Crystal, Space group, experimental value, Method, Volume [Å³/atom]
PdLaSe, "P63/mmc, hexagonal", -, DFT-PBEsol, 21.8
Ga29Ho15Sb, "Cm, monoclinic", -, DFT-HSE06, 20.8
Pt7Lu, "Fm-3m, cubic", -, DFT-r2SCAN, 16.0
Bi4Mo12W30Rb, "Fmmm, orthorhombic", -, DFT-r2SCAN, 18.0
Hf4MnN5, "I4/m, tetragonal", -, DFT-r2SCAN, 11.4
Lu5Si4, "Pnma, orthorhombic", -, DFT-r2SCAN, 21.1
Rh2Ir2Cu, R-3m, -, DFT-r2SCAN, 13.6
Li2CuAl4Si2, I4/mmm, -, DFT-r2SCAN, 17.0
Pb12O17, P2/m, -, DFT-r2SCAN, 17.7
IrPt3Cu2In2, Fmmm, -, DFT-r2SCAN, 15.3
TaInZn2O6, "R3, rhombohedral", -, DFT-HSE06, 11.4
GaPtMgLi, "P63mc, hexagonal", -, r2SCAN+rVV10, 16.4
V2Ti3MgSi2O16, "C2/m, monoclinic", -, DFT-PBEsol, 11.5
Mg2PN3, "P42/mnm, tetragonal", Mg2PN3 (Cmc21): volume = 10.87 Å³/atom (diffraction), DFT-r2SCAN, 11.4
NiBiO3, "R3, rhombohedral", -, r2SCAN+U, 12.3
NbNa2SbO6, "R3, rhombohedral", -, DFT-r2SCAN, 12.9
Bi2Ga4O9, Pbam, "volume = 12.65 Å³/atom (293 K, diffraction)", DFT-HSE06, 13.1
Mg4Cd10SnTe16, Cm, -, r2SCAN+rVV10, 34.4
Mo2Nb3RbO14, "Imm2, orthorhombic", -, DFT-HSE06, 14.0
Al7YN8, "Pmc21, orthorhombic", -, DFT-r2SCAN, 11.2
Be4Mg3SrSi8P16, "P-4, tetragonal", -, LAK, 19.6
Mg2ZnC3N6, "R-3c, rhombohedral", -, DFT-r2SCAN, 10.8
ZnCd3Ti11Mg6CsB30, "P31m, trigonal", -, DFT-PBEsol, 11.9
IrCo2, "P-3m1, trigonal", -, DFT-r2SCAN, 12.3